Calculated properties

| crystal | symmetry | case | functional | remark | result | experiment |
|---|---|---|---|---|---|---|
| KTaO₃ | Cmmm, No. 65 | - | HSE06 | - | calculated minimum vertical band gap 4.226 eV | KTaO3 (Pm-3m): smallest direct gap 4.15 eV (295 K, spectroscopic ellipsometry) |
| SrMgS4 | I222 | - | PBEsol | - | atomic volume 21.2 Å^3/atom | - |
| VPd₂ | Immm, No. 71 | -2.4% uniaxial deformation along [001] | HSE12s | - | calculated E_gap 0.00 eV | - |
| In₂Ga₃AsP₄ | Imm2, No. 44 | - | EV93 | - | calculated E_gap 1.30 eV | - |
| SrCa₃Pb₆Ga₂ | R3m, No. 160 | cell parameters taken from SrCa₃Mg₆Ga₂ | r2SCAN+SOC | doubtful | density of states within about 0.4 eV of the Fermi energy 0.425 states/eV per atom | - |
| Al₃B₂N₅ | R3m, No. 160 | - | HSE06 | doubtful: it includes the strain energy of another functional's geometry | enthalpy of formation -1.11 eV/atom | - |
| Ge3Si2C | P3m1 | -0.5% biaxial strain in the (10-10) plane | HSE06 | - | density of states within about 0.2 eV of the Fermi energy 0.040 states/eV per atom; ΔE vs. the undeformed cell 0.643 meV atom⁻¹; average in-plane stress (tensile positive) -1.144 GPa | - |
| In₃PSb₂ | P3m1, No. 156 | - | PET-OMat-S+D3(BJ) (machine-learned potential) | - | atomic volume 31.8 Å^3/atom | - |